crystal, symmetry, case, functional, remark, result, measured
WMoGe2Si2, No. 38, -, r²SCAN, -, lattice parameter a 4.617 Å; unit cell dimension b 4.621 Å; c-axis length 7.993 Å; density 9.373 g/cm3; avg. NN distance rNN 2.621 Å; average distance d_avg from W to the 10 nearest atoms 2.661 Å, -
Ag2HgGeS2Se2, No. 42, "(110) facet, 8.6 Å thin film", HSE06, -, surface formation energy 0.44 J/m², -
CaRhSb2, No. 129, "(100) facet, 10.8 Å thin film", LDA, -, electron work function 4.30 eV, -
Hf6PtSe2, No. 157, "P-on-Se substitution (PSe), 1 of 12 replaced", SevenNet-l3i5 (machine-learned potential), -, energy of substitution -0.79 eV, -
Fe5CoRh2, No. 139, -, HSE06, -, DOS within ~0.4 eV of EF 0.175 states/eV per atom; spin polarization P close to the Fermi level -3.95 %; maximum site-projected spin moment 3.372 μ_B, -
orthorhombic Ba2SiO4, -, "vanadium-on-Si substitution, 1 of 4 replaced", r2SCAN+rVV10, -, energy of substitution 2.14 eV, -
Sc2TiRh5B2, No. 127, "C-on-B substitution (CB), 1 of 8 replaced", r2SCAN+SOC, -, DOS within ~0.4 eV of EF 0.304 states/eV per atom, -
PtNi3Al6, P3m1, -, GGA-PBEsol, -, DOS within ~0.2 eV of EF 0.238 states/eV per atom; shear modulus (VRH average) 84.68 GPa; E_VRH 213.0 GPa; stiffness matrix element C11 245.9 GPa; stiffness matrix element C12 96.15 GPa; stiffness matrix element C13 84.37 GPa, -
Cs2IrCl4Br2, No. 139, "(100) facet, 14.8 Å thin film", r²SCAN, -, avg. NN distance rNN 2.653 Å; film thickness (nucleus to nucleus) 14.58 Å; min. internuclear distance 2.331 Å, -
Sr3Au2In7, No. 12, -, PET-MAD-S 1.6 (machine-learned potential), -, compression modulus 47 GPa, -
Sr2Ta2O7, No. 63, -, r²SCAN, -, lattice parameter a 3.958 Å; unit cell dimension b 27.32 Å; c-axis length 5.702 Å, "a = 3.938, b = 27.199, c = 5.693 Å (on the paper's own axes)"
BaSr2Fe2O6, No. 139, "(101) facet, 11.3 Å thin film", GGA-PBEsol, not the ground state, DOS within ~0.2 eV of EF 0.340 states/eV per atom; spin polarization P close to the Fermi level -66.14 %; maximum site-projected spin moment 3.427 μ_B, -
ZrTi2Sn2S10, P3m1, "N substituting for S (site 6 of 10), 1 in 30", HSE06+D3(BJ), -, theoretical largest energy gap near the Fermi level 1.140 eV; theoretical HOMO-LUMO gap 1.140 eV; total spin magnetic moment of the cell 1 μ_B; maximum site-projected spin moment 0.753 μ_B, -
Ti3AlC2, P63/mmc, "Ge substituting for C, 1 in 16", r2SCAN+SOC, -, energy of substitution 4.18 eV, -
ZnCrPO5, No. 2, "neutral O vacancy defect (VO) (site 1 of 3), 32-atom simulation cell, with respect to the elemental phases", r2SCAN+rVV10, doubtful: it includes the strain energy of another functional's geometry, defect formation enthalpy ΔHf 4.75 eV, -
SrRhZn, -, "(100) film, thickness t ≈ 9 Å (ordered-cell indices), Co substitution at the outermost Rh sites", rMS-RPBEl, doubtful, DOS within ~0.2 eV of EF 0.495 states/eV per atom, -
BiSb3S8, No. 8, -, HSE06+D3, -, density 4.751 g/cm3; avg. NN distance rNN 2.334 Å; lattice parameter a 15.35 Å; unit cell dimension b 3.926 Å; c-axis length 11.73 Å; conventional-cell β 124.8 deg, -
TaSn2, No. 181, "(0001) facet, 14.8 Å thin film", r²SCAN, -, electron work function 4.31 eV, -
La2ZnSi, No. 11, "(010) facet, 6.2 Å thin film", HSE06, doubtful: it includes the strain energy of another functional's geometry, surface formation energy 0.98 J/m², -
Fe7Co2, P-3m1, "(0001) surface, 7.3 Å film", r²SCAN, -, surface formation energy 3.11 J/m², -
VAu7Cu8, No. 69, dopants close together, HISS, -, DOS within ~0.4 eV of EF 0.254 states/eV per atom, -
Sc2NbZn, P4/mmm, "(110) surface, 8.7 Å film", GGA-PBEsol, -, surface formation energy 1.32 J/m², -
SrHOBr, C2/m, "(010) surface, 8.5 Å film", HISS, -, theoretical energy gap 6.03 eV, -
Sc4NS, No. 12, "(010) facet, 8.4 Å thin film", LDA, doubtful: it includes the strain energy of another functional's geometry, surface formation energy 1.70 J/m², -